Simulation summary

B2 AlNi [Pm-3m, cubic], +1.5% isotropic strain within the (001) plane by MACE-MPA-0 (machine-learned potential) (remark: without LO-TO splitting) → highest-frequency Γ mode without LO–TO splitting 268 cm⁻¹
In3P2Sb [Imm2, orthorhombic] by BLYP (remark: without LO-TO splitting) → highest-frequency Γ mode without LO–TO splitting 283 cm⁻¹; vs measured: In3P2Sb (alloy, F-43m): highest zone-centre phonon 295 cm⁻¹ (film, room-temperature Raman scattering)
In2NP [R3m, rhombohedral] by PBE → mass per unit volume 5.428 g cm⁻³, average nearest-neighbor distance 2.296 Å, lattice constant a 3.878 Å, unit-cell parameter c 19.35 Å
Si2Sn [P6/mmm, hexagonal] by GFN1-xTB (tight binding) (remark: doubtful: it relaxed to a cell whose proportions differ from the given one's by over 8%) → energy per atom referenced to the P-3m1 structure 118.8 meV per atom